Benchmark for Cs3Fe2Cl9 (P63/mmc)

### Volume
| source | value | notes |
|---|---|---|
| r2SCAN+rVV10 | 28.16 Å³/atom | calculated |
| r2SCAN+U+rVV10 | 28.33 Å³/atom | calculated |
| experiment | 28.79 Å³/atom | diffraction |